Calculated properties

| formula | symmetry | case | method | remark | highest zone-center phonon frequency [cm⁻¹] | measured |
|---|---|---|---|---|---|---|
| TaMo3 | Immm | - | DFT-PBEsol | without LO-TO splitting | 261 | - |
| In₄TeSe₂S | #8 | -4.5% biaxial strain parallel to (100), zero out-of-plane strain | rVV10 | without LO-TO splitting | 273 | - |
| Zr2RuIn | P4/mmm | on the lattice of Zr2FeIn | HISS | doubtful: it relaxed to a cell whose proportions differ from the given one's by over 8%; without LO-TO splitting | 219 | - |
| Ba₂ZrTiO₆ | #225 | uniaxially strained by +1.5% along [111], zero transverse strain | DFT-PBEsol | without LO-TO splitting | 760 | - |
| K₂S₂O₅ | #11 | -2.25% biaxial strain parallel to (001), zero out-of-plane strain | PET-MAD-S 1.6+D3(BJ) (machine-learned potential) | without LO-TO splitting | 1166 | - |
| TaNbMn | #74 | - | hybrid DFT (HSE06) | doubtful; without LO-TO splitting | 353 | - |
| ZrSn₂S₅Se | #156 | at the lattice parameters of TiSn₂S₅Se | r2SCAN+D3(BJ) | without LO-TO splitting | 375 | - |
| BiIn₃Se₆ | #6 | - | r2SCAN+D3(BJ) | without LO-TO splitting | 216 | - |
| Al₃Ga₂PAs₄ | #44 | at 2 GPa | N12 | without LO-TO splitting | 437 | - |
| Ta₂W₂Nb | #12 | - | PET-MAD-S 1.6 (machine-learned potential) | without LO-TO splitting | 171 | - |
| 2H-GaAs | - | under biaxial strain of +3% in the (11-20) plane | GFN1-xTB (tight binding) | without LO-TO splitting | 208 | GaAs (P63mc): highest zone-centre phonon 267 cm⁻¹ (nanostructure, Raman scattering at room temperature) |
| Hg₈S₇Se | #156 | - | DFT-PBEsol | without LO-TO splitting | 282 | - |
| V₈Rh | #139 | uniaxial strain ∥ [001]: -1.2% | DFT-PBEsol | without LO-TO splitting | 329 | - |
| BaPbNb2O6 | Fm-3m | at 7.5 GPa | hybrid DFT (HSE06) | without LO-TO splitting | 763 | - |
| Mo2Cr3Fe | R-3m | - | PET-OMat-S (machine-learned potential) | without LO-TO splitting | 374 | - |
| YIn₄As₅ | #119 | - | DFT (r2SCAN) | without LO-TO splitting | 241 | - |
| Ir₂CoAl₃ | #164 | - | DFT-PBEsol | without LO-TO splitting | 362 | - |
| Co₄N | #221 | - | PET-OMat-S (machine-learned potential) | without LO-TO splitting | 626 | - |
| GdVO4 | P4/nbm | - | DFT-PBEsol | without LO-TO splitting | 800 | GdVO4 (I41/a): highest zone-centre phonon 830 cm⁻¹ (Raman) |
| L10 VIr | #123 | shear strain of +5.4% between the [110] and [001] directions | DFT-PBEsol | without LO-TO splitting | 263 | - |
| Sc₂TiN₃ | #71 | at the lattice parameters of Sc₂ZrN₃ | hybrid DFT (HSE06) | without LO-TO splitting | 539 | - |
| La2NiZn | Amm2 | +1.5% biaxial strain in the (001) plane | DFT (r2SCAN) | without LO-TO splitting | 165 | - |
| Cu2SnTe3 | Imm2 | +2% biaxial strain in the (010) plane | DFT-PBEsol | without LO-TO splitting | 178 | - |
| BaRu₂Sn | #166 | - | DFT (r2SCAN) | without LO-TO splitting | 237 | - |